Simulation summary

formula	symmetry	case	experiment	functional	remark	highest Γ-point phonon frequency [cm⁻¹]
La5YAu4Ag2	I4mm	-	-	PBEsol	without LO-TO splitting	132
ordered Al₀.₅Ga₁.₅Se₂Te	Cm	-	-	HSE06	without LO-TO splitting	398
BaSrAsI	R3m	under biaxial strain of +1.6% in the (112̄0) plane, other dimensions fixed	-	HSE06	without LO-TO splitting	143
ScZrN	P6̄m2	-	-	PBEsol	without LO-TO splitting	556
Zr₃C₂N	I4/mmm	-	-	PBEsol	without LO-TO splitting	588
Zn₇S₆Se	R3m	-	-	r2SCAN	without LO-TO splitting	340
MoN	P63/mmc	+2.4% biaxial strain in the (11-20) plane, other dimensions held	-	r2SCAN	without LO-TO splitting	541
HfO2	Pca21	-3% biaxial strain in the (001) plane	unstrained HfO2 (P21/c): highest zone-centre phonon 773 cm⁻¹ (Raman scattering)	PBEsol	without LO-TO splitting	772
PdS2Cl6	P-1	at 2 GPa	-	HSE06+D3	without LO-TO splitting	533
MgHfZn	P4/nmm	-	-	HISS	without LO-TO splitting	261
Cd5HgS2Te4	P3m1	-	-	Stillinger-Weber (force field)	without LO-TO splitting	343
Ag₂BiSbSe₄	P2/m	-	-	r2SCAN	without LO-TO splitting	159